First-principles data

Q: What does DD-r²SCANH with spin-orbit coupling give for stannite copper zinc germanium sulfide in I-42m, no. 121?
A: The calculated bandgap is 1.71 eV.
Experiment gives Cu2ZnGeS4 (I-42m) a band gap of 2.25 eV (stannite, 300 K, direct).

Task: estimate the r²SCAN+rVV10 result for Cu2Ga2Te3Se in C2.
Answer: mean atomic volume 25.5 Å^3/atom

Q: What does r²SCAN+rVV10 give for chalcopyrite lithium indium diselenide in I-42d, no. 122?
A: The bulk modulus is 36 GPa.

Task: estimate the HSE06 result for Cd3Se2S in Cmc21, no. 36.
Answer: calculated bandgap 1.79 eV

Q: What does r2SCAN give for the (111) face of Heusler SnTiPd2 in Fm-3m, no. 225?
A: The work function is 4.77 eV.

Q: What does r²SCAN+D4 give for rhombohedral antimony selenide in R-3m, no. 166?
A: The shear modulus G is 21 GPa and the Young's modulus E is 51 GPa.

Q: What does r²SCAN+rVV10 give for the (21-30) face of Ta3Te4 in P63/m, no. 176?
A: The surface formation energy is 0.77 J/m2.

Task: estimate the RPBE result for the (211) face of FeGdB4 in Pbam, no. 55.
Answer: RPBE-calculated nitrogen adsorption energy ΔE_N* -1.54 eV

Q: What does r2SCAN give for Cu15Te8 in P3m1, no. 156?
A: The shear modulus G is 24 GPa and the Young's modulus E is 64 GPa.

Task: estimate the r2SCAN result for CePd2Sn3 in Pbcm (remark: the magnetic order is undecided).
Answer: magnetization M 0.00 μB/atom

Task: estimate the r2SCAN result for CuIrZr2 in Pmc21, no. 26.
Answer: calculated bandgap 0.00 eV

Task: estimate the r²SCANh result for Mo8Cu16O31S in P1, no. 1.
Answer: calculated bandgap 1.96 eV

Q: What does r2SCAN give for MgTeO4 in P2/c, no. 13?
A: The theoretical density is 5.43 g/cm3, the decomposition energy (negative if stable) is -54 meV per atom and the cohesive energy per atom is 4.33 eV per atom.

Q: What does r²SCAN+rVV10 give for Y2FeC2 in Pnma?
A: The mean atomic volume is 15.3 Å^3/atom.

Q: What does DD-RSH-CAM, as a correction to r²SCAN+rVV10 give for the (001) face of C2N2 (cyanogen) in Pbca, no. 61 (against: Si) (remark: about 0.5 eV more on a face of like energy)?
A: The IP (DD-RSH-CAM) is 11.00 eV and the EA (DD-RSH-CAM) is 2.48 eV.

Task: estimate the r2SCAN result for WPr2C2 in P42/mnm, no. 136.
Answer: mean atomic volume 17.9 Å^3/atom

Q: What does r2SCAN give for SnCu3 in P63/mmc, no. 194?
A: The magnetization M is 0.00 μB/atom.

Task: estimate the r2SCAN result for antiperovskite SnCa3O in Pm-3m, no. 221 (remark: with most of the surface rearranged).
Answer: crystal elongation from the Wulff construction 1, equilibrium morphology flatness 1, Wulff area fraction of the main facet family 51 %, mean surface energy of the equilibrium morphology 0.976 J/m2, E_form (5 nm NP) -1.638 eV per atom and sphericity of the equilibrium crystal shape 0.96

Q: What does r2SCAN give for cubic perovskite NpBaO3 (remark: the magnetic order is undecided)?
A: The magnetization M is 0.00 μB/atom.

Q: What does r2SCAN give for ZnHgCa2Se4 in I-42m, no. 121?
A: The bulk modulus is 43 GPa.

Q: What does RPBE give for the (112) face of Sr5Ge3 in I4/mcm, no. 140?
A: The RPBE-calculated hydrogen adsorption energy ΔE_H* is -0.56 eV.

Q: What does derived from a search for surface states (r²SCAN) give for Ba2Sc2O5 in Ima2?
A: The surface-to-bulk band gap ratio (semilocal DFT) is 74 %.

Q: What does r²SCAN+rVV10 give for a S(i) center in Bi2ZnSr in I4/mmm, no. 139?
A: The ΔV on adding one S atom is 47.9 Å3 and the S-induced change in net cell magnetic moment (one atom added) is 0.00 Bohr magnetons.

Task: estimate the an estimate of Ce³⁺'s light (r²SCAN+U ΔSCF and a learned potential's force constants, scaled to measurement) result for Sr2MgB2O6 in C2/m, no. 12.
Answer: estimated photon energy of 5d → 4f emission from trivalent cerium 2.83 eV